Computed values

PBE gives a (11-20)-oriented surface of silver subfluoride (Ag2F) (space group P-3m1) (film thickness 4.6 Å) a vacuum work function of 4.43 eV.
PBEsol predicts that a (10-10)-oriented C2TaV surface (space group R-3m) (film thickness 5.3 Å) has a vacuum work function of 4.33 eV.
LDA gives a (010)-oriented ordered TiSi0.5Ge0.5 surface (space group C2/m) (film thickness 3.6 Å) a vacuum work function of 4.09 eV.
PBEsol predicts that a (001) surface slab of CTa (thickness of about 9 Å, with substitution of the outermost Ta by Zr) has a vacuum work function of 3.24 eV.
rev-vdW-DF2 predicts that a sheet of 2H-NbS2 (space group P63/mmc) (1 layer) has a vacuum work function of 6.27 eV.
LDA predicts that a (11-20)-oriented CGe5Si2 surface (space group P3m1) (film thickness 5.6 Å) has a vacuum work function of 4.75 eV.
PBEsol predicts that a (11-20)-oriented Ba2N surface (space group R-3m) (film thickness 7.9 Å) has a vacuum work function of 1.99 eV.
r²SCAN predicts that a (010)-oriented Pt3SSe4Te surface (space group Cm) (film thickness 7.6 Å) has a vacuum work function of 5.06 eV.
revPBE gives a (11-20)-oriented Au2CdHfSn2 surface (space group R3m) (film thickness 4.6 Å) a vacuum work function of 3.97 eV.
BLYP predicts that a (10-10)-oriented LuS surface (space group P6_3/mmc) (film thickness 9.4 Å) has a vacuum work function of 3.31 eV.
PBE+D3(BJ) predicts that a 2D sheet of α-Cl3Ti (space group R-3) (2-layer slab) has a vacuum work function of 5.21 eV.
PBE predicts that the (001) surface of rock-salt ScN (space group Fm-3m) (15.8 Å film) has a vacuum work function of 3.58 eV.
PBEsol predicts that a (100) surface slab of BiIn (thickness of about 12 Å, with substitution of the outermost Bi by As) has a vacuum work function of 4.27 eV.
PBEsol predicts that a (010)-oriented HfN3TiZr surface (space group Imm2) (film thickness 6.7 Å) has a vacuum work function of 2.49 eV.
Experimentally, the (110) surface of Mo (Im-3m) has a work function of 4.95 eV ((110) face). r²SCAN gives a (110)-oriented bcc Mo surface (film thickness 11.1 Å) a vacuum work function of 4.52 eV.
In experiments on NZr (Fm-3m), the work function is 3.9 eV. PBEsol predicts that a (001)-oriented rock-salt NZr surface (film thickness 18.2 Å) has a vacuum work function of 2.34 eV.